First-principles data

Calculations on a freestanding sheet of S4 Sn1 Zr1 in P2/m (thickness of 2 layers) with rev-vdW-DF2 yield an electron affinity χ of 6.58 eV.
Calculations on the (11-20) surface of In3PAsSb in P3m1 (8.7 Å film) with PBEsol yield an electron affinity χ of 3.98 eV.
With HSE03, we obtain for the (110) face of Mg1 O1 (slab thickness = 10.5 Å) an electron affinity χ of 2.42 eV. Experiment gives Mg1 O1 (rocksalt, Fm-3m) an electron affinity of 0.85 eV (300 K).
With r²SCAN, we obtain for the (11-20) surface of CuPt-ordered Ga2AsSb in R3m (4.2 Å film) an electron affinity χ of 3.76 eV.
With rev-vdW-DF2, we obtain for the (110) face of O2 S1 Zn3 in Cmc2_1 (slab thickness = 10.2 Å) an electron affinity χ of 4.84 eV.
With PBEsol+D3(BJ), we obtain for the (11-20) face of α-NaAlO2 in R-3m (slab thickness = 4.3 Å) an electron affinity χ of 2.29 eV.
Calculations on a freestanding sheet of 2H-WTe2 (1L nanosheet) with revTPSS yield an electron affinity χ of 3.63 eV.
With r2SCAN+D3(BJ), we obtain for a sheet of Cu2SO4 in Fddd (2 layers) an electron affinity χ of 3.28 eV.
Calculations on a freestanding sheet of Janus PtSSe in P3m1 (thickness of 2 layers) with r²SCAN (remark: doubtful) yield an electron affinity χ of 5.49 eV.
Calculations on the (110) face of Cr1 Nb1 O4 in I4_1md (slab thickness = 4.7 Å) with PBE yield an electron affinity χ of 5.03 eV.
With r²SCAN, we obtain for the (11-20) surface of ferroelectric LiNbO3 in R3c (10.4 Å film) an electron affinity χ of 3.44 eV. Measurements on LiNbO3 (R3c) find an electron affinity of 1.5 eV.
Calculations on the (100) face of Al1 As2 Ga2 Sb1 in I-4m2 (slab thickness = 6.3 Å) with PBEsol yield an electron affinity χ of 4.81 eV.
With HSE06@PBE, we obtain for a sheet of PbBrI in P3m1 (1 layer) (remark: doubtful) an electron affinity χ of 3.83 eV.
Calculations on the (10-10) face of wurtzite ZnSe in P6_3mc (slab thickness = 3.4 Å) with PBEsol yield an electron affinity χ of 3.43 eV. In experiments on ZnSe (F-43m), the electron affinity is 4.09 eV (300 K).
Calculations on the (11-20) face of ordered Cd0.2Hg0.8Te in R3m (slab thickness = 4.6 Å) with LDA yield an electron affinity χ of 3.64 eV.
With HSE06, we obtain for the (100) surface of ZrSe2 in P21/c (6.4 Å film) an electron affinity χ of 4.91 eV. Experiment gives ZrSe2 (P-3m1) an electron affinity of 5.02 eV ((001) face, photoemission threshold minus known band gap).
With r2SCAN+D3(BJ), we obtain for a freestanding sheet of In3 S1 Se2 in Cm (thickness of 2 layers) (remark: doubtful) an electron affinity χ of 4.36 eV.
Calculations on a freestanding sheet of In1 Sc1 Se3 in P3m1 (1L nanosheet) with rev-vdW-DF2 (remark: doubtful) yield an electron affinity χ of 4.24 eV.
Calculations on the (110) face of chalcopyrite MgSiAs2 (slab thickness = 6.3 Å) with r²SCAN yield an electron affinity χ of 4.65 eV.
Calculations on the (11-20) face of Cl1 Ge1 P1 Sn1 in R3m (slab thickness = 3.9 Å) with PBE yield an electron affinity χ of 3.72 eV.
Calculations on the (100) face of ordered Hf0.5Zr0.5Se2 in I-4m2 (slab thickness = 7.9 Å) with PBEsol yield an electron affinity χ of 5.06 eV.
With PBEsol, we obtain for the (10-10) face of hexagonal ZnS (slab thickness = 16.4 Å) an electron affinity χ of 3.76 eV. When ZnS (phase not stated) is measured, the electron affinity is 3.9 eV (300 K).
Calculations on the (010) face of C1 Cs1 N1 in Amm2 (slab thickness = 14.4 Å) with HSE06 yield an electron affinity χ of 0.90 eV.
With PBE, we obtain for the (11-20) surface of Na3YCl6 in R-3 (7.0 Å film) an electron affinity χ of 2.48 eV.
With WC, we obtain for the (100) face of Ga1 In2 P3 in I-4m2 (slab thickness = 8.1 Å) an electron affinity χ of 3.91 eV.
Calculations on the (100) face of O'3-NaNiO2 in C2/m (slab thickness = 10.0 Å) with r²SCAN yield an electron affinity χ of 5.57 eV.
Calculations on the (010) face of Al2 Ga1 N4 Sc1 in Cm (slab thickness = 8.1 Å) with PBE yield an electron affinity χ of 2.78 eV.
Calculations on the (110) face of thortveitite-type In2Ge2O7 (slab thickness = 10.5 Å) with PBE0@PBE yield an electron affinity χ of 5.07 eV.
Calculations on the (110) surface of ThCl4 in I41/amd (17.9 Å film) with rev-vdW-DF2 yield an electron affinity χ of 4.67 eV.
Calculations on the (110) face of S2 Ti1 in I-42d (slab thickness = 9.5 Å) with HSE03 yield an electron affinity χ of 5.00 eV.
With WC, we obtain for a freestanding sheet of As2 S1 Se2 an electron affinity χ of 3.77 eV.
With PBEsol, we obtain for the (10-10) face of Hf1 K2 S6 Sb2 in P-3 (slab thickness = 17.6 Å) an electron affinity χ of 2.63 eV.